DFT results

Experimentally, bulk YbNi2Ge2 (I4/mmm) has a band gap of 0 eV (a metal, no gap). Calculations on the (100) surface plane of YbNi2Ge2 (space group I4/mmm, no. 139) (4.0 Å thick film) with HSE06 yield a calculated band gap of 0.00 eV.